DFT results

lutetium tungsten nitride LuWN3 in P21/m by B3PW91 → computed energy band gap 2.52 eV
AgTlTe in Pnma, +1.6% biaxial strain in the (001) plane by PBEsol → strain-induced change in total energy 1.125 meV per atom, average in-plane normal stress (+ tensile, − compressive) 0.415 GPa
L12 Pd3Sn in Pm-3m, +1.5% biaxial strain in the (111) plane, other dimensions held by PBEsol → strain-induced change in total energy 8.567 meV per atom, average in-plane normal stress (+ tensile, − compressive) 5.614 GPa
cesium potassium lithium telluride CsKLi2Te2 in P4mm by PBEsol → volume per atom 32.1 Å3/atom
AuSbF6 in R-3 by SevenNet-l3i5 (machine-learned potential) → minimum optical phonon frequency ω_min at the Γ point (imaginary modes negative) 51.90 cm-1
Cr-Ag compound CrAg5 in Cmmm by WC → density of electronic states g(E) within roughly 0.4 eV on either side of the Fermi level 0.314 states/eV per atom, highest spin magnetic moment among all atomic sites 4.098 μB
Mg3CdO4 in P3m1 by WC → formation enthalpy -2.26 eV/atom
In2Al2NP3 in Amm2, -4.5% biaxial strain in the (001) plane by GFN1-xTB (tight binding) → strain-induced change in total energy 23.23 meV per atom, average in-plane normal stress (+ tensile, − compressive) -3.966 GPa
C54-TiSi2, +2.4% [100] uniaxial strain by PBEsol → volume per atom 14.0 Å3/atom [experiment: unstrained TiSi2 (Fddd): volume = 14.14 Å³/atom (diffraction)]
φ-AgIn2 in I4/mcm, -3% biaxial strain in the (110) plane by TM → computed energy band gap 0.00 eV [experiment: unstrained AgIn2 (C16, I4/mcm): band gap = 0 eV (a metal, no gap)]
lanthanum lutetium phosphide LaLuP2 in P4/mmm by r2SCAN → computed energy band gap 0.00 eV
Al3GaP2As2 in Amm2 by HSE06 → computed direct gap Eg,dir 2.170 eV
gadolinium gallium oxide GdGa3O6 in C2/m by HSE06 → magnetization M 0.70 μB per atom
chalcopyrite ZnSiSb2 by HSE06 → average electron effective mass 0.16 m_e
Sc-Cu-Al compound Sc2CuAl in P4/mmm by HSE06 (remark: without LO-TO splitting) → highest optical phonon frequency at Γ 281 cm-1
potassium silver rhodium fluoride KAg2RhF6 in R-3 by PBEsol → ε(0) 6.9